When a (112̄0)-oriented surface of rhombohedral Zr₂Nb₂CN₃ [R3m, #160] (film 6.4 angstroms in thickness) is calculated with DFT-HSE06 (remark: doubtful: it includes the strain energy of another functional's geometry), the surface energy σ is 2.79 J/m².
We ran DFT-r2SCAN on the (0001) surface of InSnBr3 [R-3] (14.2 Å film) and found that its ionization potential is 5.30 eV.
When a (100)-oriented surface of tetragonal Y₂Pd₂In [P4/mbm, #127] (film 15.3 angstroms in thickness) is calculated with DFT (LDA) (remark: doubtful: it includes the strain energy of another functional's geometry), the surface energy σ is 1.55 J/m².
We ran MS1 on the (11-20) surface of CaZrO3 [R3c] (5.6 Å film) and found that its calculated band gap is 3.93 eV.
We ran r2SCAN+D3(BJ) on a (101̄0)-oriented surface of hexagonal yttrium fluoroselenide (YSeF) [P6₃/mmc, #194] (film 7.0 angstroms in thickness) and found that its surface energy σ is 0.98 J/m².
We ran r2SCAN+rVV10 on a (100)-oriented surface of orthorhombic LaPt₂Ge [Cmcm, #63] (film 10.2 angstroms in thickness) and found that its density of states N(E) averaged over approximately EF ± 0.2 eV is 0.522 states/eV per atom.
We ran HSEsol on CrVO4-type PVO₄ (remark: not the ground state) and found that its calculated widest band gap in the vicinity of the Fermi level is 2.720 eV, its calculated energy gap between occupied and unoccupied states is 2.720 eV and its highest spin magnetic moment among all atomic sites is 1.644 Bohr magnetons. In the lab, it shows an ordered moment of 0.8 μB (for V, 2 K, neutron powder diffraction).
We ran PET-OMAD-S+D3(BJ) (machine-learned potential) on a Cl atom occupying a Te lattice site (site 2 of 2) in orthorhombic Cd₄STe₃ [Pmm2, #25] (substituted fraction x = 1/12) and found that its energy of substitution is -0.52 eV.
We ran WC on a neutral S vacancy (site 2 of 3) in Co3NiAs3S5 [R3] (24-atom cell) and found that its density of states N(E) averaged over approximately EF ± 0.4 eV is 0.445 states/eV per atom.
When a neutral In vacancy in MgIr2In [P4/mmm] (32-atom cell, from the pure elements) is calculated with DFT-PBEsol, the formation energy E_f is 4.09 eV.
When a S atom occupying a P lattice site (site 1 of 2) in monoclinic Y₅HfP₆ [C2/m, #12] (substituted fraction x = 1/18) is calculated with DFT-r2SCAN, the a-axis length is 6.847 Å, the b lattice parameter is 11.84 Å, the unit-cell parameter c is 6.850 Å, the average nearest-neighbor distance at the 6-coordinate dopant site is 2.840 Å and the per-atom volume change ΔV/V0 is -0.353 %.
We ran rev-vdW-DF2 on a (110)-oriented surface of tetragonal TaNb₂Al [P4/mmm, #123] (film 7.2 angstroms in thickness) and found that its electron work function is 5.06 eV.
We ran DFT-r2SCAN on a (010)-oriented surface of orthorhombic In₂AlSb₃ [Imm2, #44] (film 6.8 angstroms in thickness) and found that its mean nearest-neighbour (NN) spacing is 2.753 Å, its distance between the top and bottom atomic planes of the slab is 4.918 Å and its separation of the closest pair of atoms is 2.719 Å.
When Al substituting for In in MgAg2InF7 [Imma] (1 in 4) is calculated with SOGGA11 (remark: doubtful: it includes the strain energy of another functional's geometry), the energy of substitution is -3.59 eV.
We ran DFT-HSE06 on monoclinic Ba₃HfZr₂P₆ [C2/m, #12] and found that its calculated band gap is 0.00 eV.
We ran DFT-r2SCAN on tetragonal Cs₃RbBa₄As₂Sb₂ [I4mm, #107] and found that its ΔH_mix relative to Cs₂Ba₂AsSb (P4mm) and Rb₂Ba₂AsSb (P4mm) is 0.383 meV atom⁻¹.
We ran DFT (LDA) on a (101̄1)-oriented surface of rhombohedral Rh₂AgSn₄ [R3̄m, #166] (film 10.9 angstroms in thickness) and found that its electron work function is 4.54 eV.
When the (110) surface of Ba4Bi2S [C2/m] (8.9 Å film) is calculated with DFT-HSE06, the mean nearest-neighbour (NN) spacing is 3.179 Å, the distance between the top and bottom atomic planes of the slab is 7.753 Å and the separation of the closest pair of atoms is 2.982 Å.
When orthorhombic GeSi₅ [Pmm2, #25] is calculated with DFT-HSE06, the calculated widest band gap in the vicinity of the Fermi level is 1.050 eV and the calculated energy gap between occupied and unoccupied states is 1.050 eV.
We ran DFT-r2SCAN on a Cl atom occupying a Se lattice site in tetragonal InAlSe₂ [I4/mcm, #140] (substituted fraction x = 1/16) and found that its energy of substitution is -0.41 eV.
We ran DFT (LDA) on a two-dimensional crystal of rhombohedral CrMn₃Te₈ [R3̄m, #166] (2-layer stack) and found that its density of states N(E) averaged over approximately EF ± 0.2 eV is 0.422 states/eV per atom, its spin polarization near the Fermi level is 31.87 % and its highest spin magnetic moment among all atomic sites is 3.105 Bohr magnetons.
When tetragonal Sc₃RhCo₂ [P4/mmm, #123] is calculated with DFT-PBEsol, the bulk modulus is 136 GPa.
When CaMgYZn [F-43m] is calculated with AM05 (remark: doubtful: it includes the strain energy of another functional's geometry), the heat of formation is -0.09 eV atom⁻¹.
We ran rVV10 on a vanadium atom occupying a Ti lattice site in monoclinic Ti₂MnSe₆ [C2/m, #12] (substituted fraction x = 1/6) and found that its energy of substitution is 1.37 eV.